Simulation summary

InGaAlN3 (space group Cm) by PET-MAD-S 1.6 (machine-learned potential) → G$_H$ 92.48 GPa, Hill Young's modulus E$_H$ 236.7 GPa
TiHfCN (space group Pm) by PET-OMat-S (machine-learned potential) → G$_H$ 166.3 GPa, Hill Young's modulus E$_H$ 405.9 GPa, polycrystalline Poisson's ratio ν (Hill average) 0.220 [measured: TiHfCN (alloy, Fm-3m): Poisson's ratio = 0.21 (sound velocity)]